Computed values

compound, space group, case, measured, functional, volume [Å^3/atom]
B2 MgTl, "Pm-3m, no. 221", -, volume = 23.88 Å³/atom (diffraction), LDA, 23
Zn3STe2, "I-4m2, no. 119", -, -, PBE, 26
NbMoN, "P3m1, no. 156", -, -, r²SCAN, 13
cuprostibite (dicopper antimonide), -, -, volume = 16.28 Å³/atom (diffraction), PET-OMAD-S (machine-learned potential), 16
wurtzite zinc(II) selenide, -, -, volume = 22.39 Å³/atom (diffraction), r²SCAN, 23
Lu, P63/mmc, -, volume = 29.69 Å³/atom (diffraction), AM05, 28
potassium telluride, "Fm-3m, no. 225", -, volume = 46.50 Å³/atom (diffraction), r²SCAN, 46
rock-salt NaCl, -, external pressure of 2 GPa, NaCl (Fm-3m) at ambient pressure: volume = 22.19 Å³/atom (diffraction), SCAN, 20
α-NbPd3, -, -, volume = 15.01 Å³/atom (diffraction), PET-OMAD-S (machine-learned potential), 15
NaTl-type LiZn, -, -, volume = 15.14 Å³/atom (diffraction), r²SCAN, 14
magnesium sulphide, "P63mc, no. 186", -, MgS (Fm-3m): volume = 17.61 Å³/atom (diffraction), PBE, 23
β-nickel monoaluminide, -, -, volume = 11.96 Å³/atom (diffraction), PBE, 12
barium hexafluorotitanate, "R-3m, no. 166", -, -, PET-OMAD-S (machine-learned potential), 14
B1 magnesia, -, external pressure of 6 GPa, "MgO (Fm-3m) at ambient pressure: volume = 9.33 Å³/atom (298 K, diffraction)", PBEsol, 9
niobium metal, "Im-3m, no. 229", under uniaxial strain of -2% in the [110] direction, unstrained Nb (Im-3m): volume = 17.98 Å³/atom (diffraction), r²SCAN, 18
Ti, P6/mmm, at 4 GPa, Ti (P63/mmc) at ambient pressure: volume = 17.66 Å³/atom (diffraction), r²SCAN, 16